Q: What does PET-OMAD-S (machine-learned potential) give for AlIn2As3 (space group I-4m2)?
A: The volume is 26.3 Å³ per atom.

Task: estimate the LDA result for NaCl-type ScSe.
Answer: volume 19.0 Å³ per atom
In the lab, it shows a volume of 20.09 Å³/atom (diffraction).

Q: What does LDA give for K7NaS4 (space group P-43m)?
A: The volume is 29.6 Å³ per atom.

Q: What does PBE+D4 give for B1 KBr?
A: The volume is 36.1 Å³ per atom.
Experiment gives it a volume of 35.94 Å³/atom (diffraction).

Q: What does r2SCAN give for V (space group Im-3m)?
A: The volume is 13.5 Å³ per atom.
As measured, it has a volume of 13.83 Å³/atom (298 K, diffraction).

Task: estimate the PBEsol result for Ba2N (space group R-3m).
Answer: volume 33.3 Å³ per atom
Experiment gives it a volume of 35.03 Å³/atom (293 K, diffraction).

Task: estimate the PBEsol result for 2H-AlN (biaxially strained by +4.5% in the (0001) plane).
Answer: volume 11.1 Å³ per atom
When unstrained AlN (P63mc) is measured, the volume is 10.43 Å³/atom (diffraction).

Q: What does LDA give for L12 Ni3Ge (space group Pm-3m)?
A: The volume is 10.6 Å³ per atom.

Q: What does PBEsol give for Al3BN4 (space group P63mc)?
A: The volume is 9.2 Å³ per atom.

Q: What does PET-MAD-S 1.6 (machine-learned potential) give for BeZnSeTe (space group R3m) (-1% biaxial strain in the (0001) plane)?
A: The volume is 22.3 Å³ per atom.

Q: What does r2SCAN give for rock salt SnTe?
A: The volume is 32.1 Å³ per atom.
Experimentally, it has a volume of 31.55 Å³/atom (diffraction).

Q: What does r2SCAN give for hexagonal close-packed Os (under 1.5 GPa)?
A: The volume is 14.0 Å³ per atom.
When Os (P63/mmc) at ambient pressure is measured, the volume is 13.99 Å³/atom (diffraction).

Task: estimate the PET-OMAD-S (machine-learned potential) result for CrB-type CaSi (biaxially strained by +1.6% in the (001) plane).
Answer: volume 23.6 Å³ per atom
When unstrained CaSi (Cmcm) is measured, the volume is 24.22 Å³/atom (diffraction).

Q: What does AM05 give for CuAu-ordered InGaP2 (space group P-4m2) (-2% biaxial strain in the (001) plane)?
A: The volume is 22.2 Å³ per atom.

Q: What does LDA give for zinc blende AlAs (space group F-43m)?
A: The volume is 22.4 Å³ per atom.
Experimentally, it has a volume of 22.67 Å³/atom (diffraction).

Q: What does PBEsol give for cubic InP (space group F-43m) (under 6 GPa)?
A: The volume is 23.5 Å³ per atom.
As measured, InP (F-43m) at ambient pressure has a volume of 25.27 Å³/atom (diffraction).

Task: estimate the PBEsol result for Al2Ru3Cu (space group P-3m1).
Answer: volume 12.9 Å³ per atom

Task: estimate the PBEsol result for fcc Ca (space group Fm-3m) (under 3 GPa).
Answer: volume 35.4 Å³ per atom
Experiment gives Ca (Fm-3m) at ambient pressure a volume of 43.34 Å³/atom (diffraction).

Q: What does PET-OMat-S (machine-learned potential) give for B20 PtAl (space group P213) (at 3 GPa)?
A: The volume is 14.6 Å³ per atom.

Task: estimate the PET-MAD-S 1.6 (machine-learned potential) result for AlBaSiH (space group P3m1) (uniaxial strain ε = -0.8% along [0001]).
Answer: volume 21.0 Å³ per atom

Task: estimate the revTPSS result for MgBNi3 (space group Pm-3m).
Answer: volume 11.1 Å³ per atom

Task: estimate the LDA result for CaAuP (space group F-43m).
Answer: volume 20.7 Å³ per atom
Experimentally, CaAuP (P63/mmc) has a volume of 20.47 Å³/atom (diffraction).

Q: What does PBEsol give for IrScSi3 (space group I4mm)?
A: The volume is 16.0 Å³ per atom.

Q: What does PET-OMat-S (machine-learned potential) give for tetragonal TiPbO3 (biaxially strained by -1% in the (001) plane) (remark: doubtful: it relaxed to a cell whose proportions differ from the given one's by over 8%)?
A: The volume is 14.0 Å³ per atom.
Experimentally, unstrained TiPbO3 (P4mm) has a volume of 12.63 Å³/atom (diffraction).